Calculated properties

compound, space group, case, functional, remark, electron effective mass [electron masses], lab value
Ruddlesden-Popper Sr2SnO4, I4/mmm, -, vdW-DF-cx, -, 0.36, -
CaB₂SnO₆, "R3̄, #148", -, GGA-PBE, -, 0.70, -
Ba₂SrTi₃O₉, "P3̄m1, #164", -, GGA-PBEsol, -, 0.56, -
Ge2O3H2, R-3, +1.5% shear strain between [11-20] and [1-100], r2SCAN+D3(BJ), -, 0.88, -
Mo₄SeTe₇, "P3m1, #156", -, optB88-vdW, -, 0.85, -
tausonite (strontium titanium trioxide), -, -, GGA-PBE, -, 0.56, "electron mass = 1.8 mₑ (roughly, a density-of-states mass, at light doping, below 9 K, from the electronic specific heat, on Nb-doped single crystals)"
In₃GaP₄, "Cm, #8", -, r²SCAN, -, 0.09, -
Cu2InAlO4, C2/m, "+1% biaxial strain in the (010) plane, other dimensions held", GGA-PBEsol, -, 0.49, -
GeSiO₄, "C2, #5", "-1.5% strain along [001], no Poisson relaxation", DFT-LDA, -, 0.61, -
GeSi5C6, Cm, -, GGA-PBEsol, -, 0.29, -
NiZnTi₂O₆, "R3, #146", uniaxial [11̄00] strain of -3%, WC, doubtful, 2.52, -
LiAlBr4, Cmmm, -, LDA (VWN), -, 0.31, -